Computed values

Sc4AlN3 [P63/mmc] by r2SCAN → volume 13.8 Å³ per atom
Pb5Ga6O14 [Cmc21] by r2SCAN → volume 15.3 Å³ per atom
Ti16Ge8O47Te [P1] by HSEsol → volume 19.3 Å³ per atom
Cu7Si2 [C2/c] by r2SCAN → volume 11.6 Å³ per atom
Ba3Te2O9 [P63/mmc] by r2SCAN → volume 16.3 Å³ per atom; vs measured: volume = 15.19 Å³/atom (diffraction)
CuZn2GaS4 [I-42m] by HSE06 → volume 19.5 Å³ per atom; vs measured: volume = 19.03 Å³/atom (299 K, diffraction)
Sc2NbAlC2 [P63/mmc] by r2SCAN → volume 14.9 Å³ per atom
Sr2Hf3O8 [C2/m] by r2SCAN → volume 15.2 Å³ per atom